First-principles data

AlCr2Fe (Pmmm, #47), +1.2% biaxial strain in the (001) plane | DFT (PBEsol) (remark: doubtful) | density of states within about 0.2 eV of the Fermi energy 0.866 states/eV per atom | average Fermi velocity 2.331 10⁵ m/s | spin polarisation in the vicinity of the Fermi level -64.23 % | largest local magnetic moment (spin contribution) 1.392 μB | ΔE vs. the undeformed cell 3.764 meV/atom | average in-plane stress (tensile positive) 4.420 GPa
Cd5SSe3Te (I4mm, #107) | r²SCAN+SOC | formation energy per atom -0.59 eV/atom
Ag3LaPt2 (P6/mmm, #191) | HSE06 hybrid DFT | min. optical phonon freq. at Γ (imag. as negative) 39.95 cm⁻¹
As4Ba2Mg2Sr (C2/m, #12) | r²SCANh | V/N 28.5 Å^3/atom
zinc-blende AlP (F-43m) | AFQMC | cohesive energy E_c 4.310 eV/atom [lab value: cohesive energy 4.26 eV per atom (bulk 3D crystal)]
As3Cd2Ge2P (C2, #5) | r2SCAN meta-GGA | V/N 24.5 Å^3/atom
zinc blende cadmium monosulfide | r2SCAN meta-GGA | average lattice thermal conductivity at 300 K 16.27 W/(m K) | κ_l,avg (300 K, no isotope scattering) 17.21 W/(m K) [lab value: CdS (hexagonal, P63mc): thermal conductivity 15.9 W/(m K) (single crystal, 298 K)]
MoN2Zr (P-6, #174) | r2SCAN meta-GGA | lattice parameter a 5.270 Å | unit-cell parameter c 5.849 Å | calculated density 7.620 g/cm^3 | average nearest-neighbour interatomic distance 2.098 Å
Cd2OS (Pnma, #62) | DFT (PBEsol) | formation energy per atom -0.77 eV/atom
ScMo5 (C2/m), at 12 GPa | r²SCAN+D3(BJ) | density of states within about 0.2 eV of the Fermi energy 0.608 states/eV per atom
Al6ScZr2 (P6/mmm, #191) | PET-OMat-S (machine-learned potential) (remark: without LO-TO splitting) | highest phonon wavenumber at q = 0 (without LO–TO splitting) 404 cm⁻¹
Cl2I2PbSr (P-1, #2) | rVV10 | K_0 23 GPa
AgBa2CIr (P4/mmm, #123) | r2SCAN meta-GGA | density of states within about 0.2 eV of the Fermi energy 0.435 states/eV per atom | direction-averaged Drude plasma frequency 3.882 eV | ħω_p,ab 2.389 eV | ħω_p,c 5.815 eV | mean ρ_0 × λ over crystal directions 19.36 10⁻¹⁶ Ω m² | ab-plane ρ × λ 40.82 10⁻¹⁶ Ω m²
alpha-calcium difluoride | DFT-LDA (remark: without LO-TO splitting) | highest phonon wavenumber at q = 0 (without LO–TO splitting) 336 cm⁻¹ [lab value: highest zone-centre phonon 323 cm⁻¹ (fluorite, single crystal, 300 K, Raman spectroscopy)]
CdCsLiSe2 (I-4m2, #119) | r2SCAN meta-GGA | V/N 28.8 Å^3/atom
PbS2Se2Zn3 (Pm, #6), on the lattice of HgZn3S2Se2 | DFT (PBEsol) (remark: without LO-TO splitting) | highest phonon wavenumber at q = 0 (without LO–TO splitting) 352 cm⁻¹
In4GaP5 (I-4) | DFT (PBEsol) | V/N 24.2 Å^3/atom
GaB3As3Bi (P3m1) | HSE06 hybrid DFT | formation energy per atom 0.22 eV/atom
MoSi2Ta2Zr (Cm, #8) | DFT (PBEsol) | K_0 204 GPa
K2InGaS4 (I-4) | DFT (PBEsol) (remark: without LO-TO splitting) | highest phonon wavenumber at q = 0 (without LO–TO splitting) 357 cm⁻¹
BiFTe (P63mc, #186) | HSE06 hybrid DFT | computed bandgap energy 2.05 eV
AgGa2LiSe4 (I-42m, #121) | PET-OMAD-S+D3(BJ) (machine-learned potential) | elastic stiffness coefficient c44 16.62 GPa | polycrystalline Poisson's ratio ν (Hill average) 0.356 | polycrystalline longitudinal elastic wave velocity v_l 3.740 km/s | polycrystalline shear wave velocity 1.770 km/s | elastic Debye temperature θ_D 209.8 K
Ge4Si3Sn (P3m1, #156) | DFT (PBEsol) | density of states within about 0.2 eV of the Fermi energy 0.114 states/eV per atom
CdMgO5Zn3 (Imm2, #44) | HSE06 hybrid DFT | computed minimum direct band gap 2.227 eV